crystal & symmetry & theory & volume per atom [Å³/atom] & experimental value \\
\hline
Pt2CoNiAl6 & Pm & r2SCAN & 14.7 & - \\
SrOs2O6 & P-31m & HSEsol & 13.7 & - \\
ordered Cs2MgSn0.5Si0.5 & Amm2 & BEEF-vdW & 47.5 & - \\
Cs2AgAuCl6 & I4/mmm & MACE-MPA-0 (machine-learned potential) & 31.7 & volume = 29.98 Å³/atom (diffraction) \\